Calculated properties

Ta4GeS7 (space group Cm), close pair by rev-vdW-DF2 (remark: doubtful: it includes the strain energy of another functional's geometry) => energy change ΔE on forming the pair from isolated defects -1.072 eV
AgS6Ti3 (space group R-3), (11-20) surface plane, 11.7 Å slab by r²SCAN => surface energy σ 0.50 J/m^2
CsMgTe2Tl (space group C2/m) by PET-OMAD-S (machine-learned potential) => compression modulus 13 GPa
Sc5Si3 (space group P63/mcm), Ti_Sc (8-fold site), on 1 of 30 sublattice sites by HSE => average DOS within approximately ±0.4 eV of the Fermi level 0.444 states/eV per atom
ScTiN (space group Pnma), (100) surface, 5.3 Å film by MS-PBEl (remark: doubtful: it includes the strain energy of another functional's geometry) => surface energy σ 1.58 J/m^2
BaCuSr2 (space group R3m), Hf_Sr (site 1 of 2), on 1 of 14 sublattice sites by r²SCAN => ΔE_sub 1.63 eV
BiO4Ta (space group P-1), K_Bi (site 2 of 2), on 1 of 4 sublattice sites by HSE => theoretical largest energy gap near the Fermi level 2.107 eV, theoretical HOMO-LUMO gap 1.566 eV; vs expt.: undoped BiO4Ta (P-1): band gap = 3.06 eV (powder, UV-vis diffuse reflectance)
GaS (space group R-3m), Ni_Ga, on 1 of 14 sublattice sites by HSE (remark: doubtful) => theoretical largest energy gap near the Fermi level 0.955 eV; vs expt.: GaS (3-layer polytype, R-3m): band gap = 2.55 eV (film, room-temperature photoluminescence)
S2Se4Sn2Zr, As_Se (site 4 of 4) in a sheet, on 1 of 12 sublattice sites by r²SCAN => theoretical largest energy gap near the Fermi level 0.579 eV, theoretical HOMO-LUMO gap 0.000 eV
Cu2Al (space group I41/amd), (001) surface, 11.1 Å film by HISS => electron work function 4.44 eV
CaPtAl, (100) film, about 7 Å thick, with Ga for the outermost Al by HISS+SOC => average DOS within approximately ±0.2 eV of the Fermi level 0.338 states/eV per atom
Hf5NiRu4 (space group P4/mmm), (101) surface plane, 12.5 Å slab by WC (remark: doubtful: it includes the strain energy of another functional's geometry) => surface energy σ 3.00 J/m^2
IrMo4Nb2Rh (space group Pm) by HSE => theoretical E_gap 0.00 eV
CuSiY (space group P4/nmm), Pb_Si, on 1 of 8 sublattice sites by vdW-DF-cx => average DOS within approximately ±0.4 eV of the Fermi level 0.386 states/eV per atom
CoGaIrSc (space group F-43m), (110) surface plane, 8.6 Å slab by HSE (remark: doubtful: the cells may be in different spin or electronic states, so their differences needn't come from the stated change) => average DOS within approximately ±0.2 eV of the Fermi level 0.474 states/eV per atom
RuTi5 (space group P4/mmm), (110) surface plane, 4.3 Å slab by SevenNet-0 (machine-learned potential) => surface energy σ 1.44 J/m^2
CoV7 (space group Im-3m), Mo_V (next to 8 V), on 1 of 28 sublattice sites by BEEF-vdW => average DOS within approximately ±0.4 eV of the Fermi level 1.302 states/eV per atom
MnRuSe2 (space group P-4m2), 2D sheet, number of layers: 4 by DFT-LDA => net spin moment 0.51 μB/atom
BiHfZr (space group Pnma) by SevenNet-l3i5 (machine-learned potential) => volume 23.9 Å^3/atom
AgCs2NbS4 (space group P-1), Cd_Ag, on 1 of 4 sublattice sites by HSE => length of lattice vector a 14.44 Å, lattice constant b 6.105 Å, length of lattice vector c 14.44 Å, average distance from the dopant site to its 4 nearest neighbors 2.545 Å, change in cell volume per atom 1.295 %
NiSe2 (space group P-3m1), sheet, 1 layer by PBEsol+DMFT => max. long-lived d moment (PM state) 0.056 Bohr magnetons, max. instantaneous d moment 1.097 Bohr magnetons, quasi-particle mass in units of the bare band mass 1.096
AsNaNiO4 (space group P-1) by r2SCAN+rVV10 => largest atomic spin magnetic moment 1.686 Bohr magnetons
CScSnZr (space group P63mc), (11-20) surface plane, 8.3 Å slab by r2SCAN+SOC (remark: doubtful: it includes the strain energy of another functional's geometry) => surface energy σ 1.87 J/m^2
TiNb4 (space group C2/m), (110) surface, 13.0 Å film by N12 (remark: doubtful: it includes the strain energy of another functional's geometry) => surface energy σ 2.59 J/m^2
Bi2LaY (space group R-3m), Ge_Bi, on 1 of 14 sublattice sites by SevenNet-l3i5 (machine-learned potential) => ΔE_sub 0.15 eV
AgCsS3Te (space group P21/c) by PET-OMat-S (machine-learned potential) => ΔE_f -0.44 eV atom⁻¹
O3ScY (space group Pmn21) by HSE => volume 11.6 Å^3/atom
CoRuSc6 (space group I4/mmm), (100) surface plane, 11.1 Å slab by HSE (remark: doubtful) => electron work function 3.36 eV
B8FeMn (space group P2/m) by SevenNet-0 (machine-learned potential) => ΔE_f -0.30 eV atom⁻¹
ZrNi8 (space group I4/mmm) by N12 => net spin moment 0.15 μB/atom
Ge2Ti3 (space group P4/mbm), (100) surface plane, 13.5 Å slab by GGA-PBEsol => electron work function 3.97 eV
Al2Pd8Sb (space group C2/m), (100) surface plane, 6.6 Å slab by HSE03 => theoretical E_gap 0.00 eV